DFT results

Within r²SCAN+D3(BJ), Ru substituting for Ge in rutile GeO2 in P42/mnm (1 in 8) is found to have a substitutional energy of 2.31 eV.
Tb2Mo3Si4 in #14 was studied in DFT-PBEsol, where its theoretical bandgap equals 0.00 eV. Measurements on it find a band gap of 0 eV (a metal, no gap).
A neutral Fe self-interstitial (Fe_i) in EuFe4Sb12 in #204 (34-atom simulation cell) was studied in DFT-PBEsol (remark: not the ground state), where its electronic density of states near the Fermi level (within about 0.4 eV) equals 0.799 states/eV per atom, its spin polarization near the Fermi level equals 28.83 %, its total spin moment per cell equals 17.87 μB and its maximum atom-resolved spin moment equals 6.827 μB.
Within BLYP+D3, Zn substituting for Si (site 1 of 2) in α-Si3N4 in P31c (1 in 12) (remark: doubtful: the moment doesn't fit the electron count, so bands are partly filled on this k-mesh) is found to have a theoretical widest gap in the density of states around EF of 4.428 eV and a theoretical E_gap (HOMO-LUMO) of 0.000 eV. Measurements on undoped Si3N4 (P31c) find an optical gap of 5.6 eV (powder, diffuse reflectance edge).
A (010)-oriented surface of Li3SbNi2O6 in #12 (4.5 Å thin film) was studied in DFT-PBEsol, where its maximum atom-resolved spin moment equals 1.362 μB.
UCoP2 in #129 was studied in DFT-PBEsol, where its unit cell dimension a equals 3.647 Å, its c-axis length equals 9.081 Å, its ρ equals 9.871 g cm⁻³, its nearest-neighbor distance averaged over all atoms equals 2.467 Å and its smallest interatomic separation equals 2.247 Å.
Within PBEsol+DMFT, P-site Si (Si_P) (site 2 of 2) in Cu3P2O8 in #146 (substituted fraction x = 1/4) (remark: not the ground state) is found to have a largest paramagnetic-state d-shell local moment at long times of 0.872 μB and a largest unscreened (instantaneous) d-shell local moment of 0.952 μB.
Within vdW-DF, Sc-site Lu (Lu_Sc) in CaScZn4 in #216 (substituted fraction x = 1/4) is found to have an electronic density of states near the Fermi level (within about 0.4 eV) of 0.530 states/eV per atom.
Within DFT-PBEsol, neutral antisite Rh on the Na sublattice (Rh_Na) in NaRhSe2 in #166 (28 atoms per supercell, pure elements as reference) is found to have a formation enthalpy of 3.36 eV.
Sr2Zn6In in #164 was studied in DFT-r2SCAN, where its theoretical bandgap equals 0.00 eV.
PrTlMo2O8 in #126 was studied in Hartree-Fock, where its maximum atom-resolved spin moment equals 0.996 μB.
WIr2Al in #123 was studied in PET-MAD-S 1.6 (machine-learned potential), where its cell volume per atom equals 14.2 Å³/atom.